In4Pt3IrSr2 (space group #115), under 6 GPa by PBEsol (remark: doubtful) -> DOS within ~0.2 eV of EF 0.501 states/eV per atom
InLi2SrGe (space group #107) by PBEsol -> DOS within ~0.2 eV of EF 0.475 states/eV per atom
NiAs-type CrS, with the lattice vectors of NbS by PBEsol -> DOS within ~0.2 eV of EF 0.857 states/eV per atom, ⟨vF⟩ 3.236 10⁵ m/s, spin polarisation in the vicinity of the Fermi level -14.44 %, maximum local spin moment 2.900 Bohr magnetons [experiment: unstrained CrS (C2/c): ordered moment = 3.4 μB (for Cr, 77 K)]
Sc2Se (space group #186) by PBEsol -> DOS within ~0.2 eV of EF 1.013 states/eV per atom
RuSrBa2S6 (space group #87) by PBEsol (remark: doubtful: the average over energy may be far from the value at the Fermi level itself, and can even change the other way) -> DOS within ~0.2 eV of EF 0.555 states/eV per atom
cubic FeBaO3 (space group #221), ε_[001] = +2.4%, uniaxial by TPSS -> DOS within ~0.2 eV of EF 0.233 states/eV per atom, spin polarisation in the vicinity of the Fermi level -13.95 %, maximum local spin moment 2.958 Bohr magnetons
Zr2SiC (space group #194), +1% biaxial strain parallel to (0001), zero out-of-plane strain by r2SCAN-L -> DOS within ~0.2 eV of EF 0.403 states/eV per atom
Pb3GaIr4La2 (space group #115) by HSE06 -> DOS within ~0.2 eV of EF 0.492 states/eV per atom
V4C2AsSe (space group #187) by r2SCAN+rVV10 -> DOS within ~0.2 eV of EF 0.641 states/eV per atom
GaIn3N2Sb2 (space group Pm) by PBEsol (remark: doubtful: the average over energy may be far from the value at the Fermi level itself, and can even change the other way) -> DOS within ~0.2 eV of EF 0.280 states/eV per atom
YCu2Ga2 (space group P4/nmm) by OFR2 (remark: doubtful) -> DOS within ~0.2 eV of EF 0.489 states/eV per atom
Cu2Ni5Ru (space group #187) by PBEsol -> DOS within ~0.2 eV of EF 1.618 states/eV per atom, spin polarisation in the vicinity of the Fermi level -64.28 %, maximum local spin moment 0.731 Bohr magnetons
rock-salt HgSe by HSE06 -> DOS within ~0.2 eV of EF 0.398 states/eV per atom, ⟨vF⟩ 6.673 10⁵ m/s
Co3Ti3GeSi2 (space group #174), ε_[0001] = -1.5%, uniaxial by WC -> DOS within ~0.2 eV of EF 0.830 states/eV per atom
Zr2InN (space group P63/mmc), -0.8% biaxial strain in the (0001) plane by HISS -> DOS within ~0.2 eV of EF 0.339 states/eV per atom, total energy per atom referenced to zero strain 2.207 meV per atom, mean in-plane stress σ∥ (positive = tensile) -2.249 GPa
GeSe (space group #194), (10-10) in-plane biaxial strain of -2.4% by r2SCAN -> DOS within ~0.2 eV of EF 0.147 states/eV per atom, total energy per atom referenced to zero strain 9.312 meV per atom, mean in-plane stress σ∥ (positive = tensile) -2.794 GPa, ⟨vF⟩ 4.071 10⁵ m/s
Sc5SiSeS3 (space group #8) by PBEsol -> DOS within ~0.2 eV of EF 0.427 states/eV per atom
MoTaS2Se2, 2D form by MVS -> DOS within ~0.2 eV of EF 0.454 states/eV per atom
Al3Zn2NiY3 (space group #189), ε_[0001] = -1%, uniaxial by vdW-DF2 -> DOS within ~0.2 eV of EF 0.692 states/eV per atom, total energy per atom referenced to zero strain 0.280 meV per atom, uniaxial normal stress (compression negative) -0.433 GPa
Sn3CuRh (space group #107) by r2SCAN -> DOS within ~0.2 eV of EF 0.545 states/eV per atom
ordered Cu4Sn0.5Ge0.5 (space group #89), ε_[110] = +0.5%, uniaxial by LDA -> DOS within ~0.2 eV of EF 0.250 states/eV per atom
BaRhIrSn2 (space group I-4m2), +1.2% biaxial strain in the (100) plane by optB88-vdW -> DOS within ~0.2 eV of EF 0.425 states/eV per atom
Co4Pd (space group I4/mmm), +0.75% biaxial strain in the (100) plane by PBEsol -> DOS within ~0.2 eV of EF 1.093 states/eV per atom, spin polarisation in the vicinity of the Fermi level -71.14 %, maximum local spin moment 1.822 Bohr magnetons, total energy per atom referenced to zero strain 1.773 meV per atom, mean in-plane stress σ∥ (positive = tensile) 3.100 GPa
IrTa9 (space group #12), ε_[010] = +2%, uniaxial by N12 -> DOS within ~0.2 eV of EF 0.914 states/eV per atom
Ga2SiO (space group #122) by TPSS -> DOS within ~0.2 eV of EF 0.056 states/eV per atom
U3Si (space group I4/mmm), started as Fmmm by PBEsol -> DOS within ~0.2 eV of EF 2.083 states/eV per atom, GH 104.0 GPa, Young's modulus E in the Hill approximation 256.9 GPa, elastic stiffness c11 361.8 GPa, elastic stiffness c12 38.66 GPa, elastic stiffness c13 93.82 GPa [experiment: U3Si (I4/mcm): Young's modulus = 189.27 GPa (293 K)]
CrTiP (space group #189), +2.4% biaxial strain parallel to (0001), zero out-of-plane strain by HSE06 -> DOS within ~0.2 eV of EF 0.299 states/eV per atom, total energy per atom referenced to zero strain 24.18 meV per atom, mean in-plane stress σ∥ (positive = tensile) 12.20 GPa
U2Rh2Sn (space group P4/mbm), +4.5% biaxial strain in the (001) plane by r2SCAN -> DOS within ~0.2 eV of EF 1.200 states/eV per atom, spin polarisation in the vicinity of the Fermi level 48.88 %, maximum local spin moment 1.799 Bohr magnetons [experiment: unstrained U2Rh2Sn (P4/mbm): ordered moment = 0.5 μB (single crystal, for U, single-crystal neutron diffraction)]
PtCo3 (space group Pm-3m) by PBEsol -> DOS within ~0.2 eV of EF 1.215 states/eV per atom, ⟨vF⟩ 3.291 10⁵ m/s, spin polarisation in the vicinity of the Fermi level -63.92 %, GH 112.5 GPa, Young's modulus E in the Hill approximation 291.3 GPa, elastic stiffness c11 321.3 GPa
TiSc2Mg2 (space group #139), sheared by +0.75% between the [001] and [110] axes by PBEsol -> DOS within ~0.2 eV of EF 0.870 states/eV per atom, total energy per atom referenced to zero strain 0.221 meV per atom, shear stress σs 0.447 GPa
CuRhLu2Ge4 (space group #38) by BEEF-vdW -> DOS within ~0.2 eV of EF 0.290 states/eV per atom
PdCu2Li2 (space group R-3m), on the lattice of PdCu2Zn2 by r2SCAN -> DOS within ~0.2 eV of EF 0.248 states/eV per atom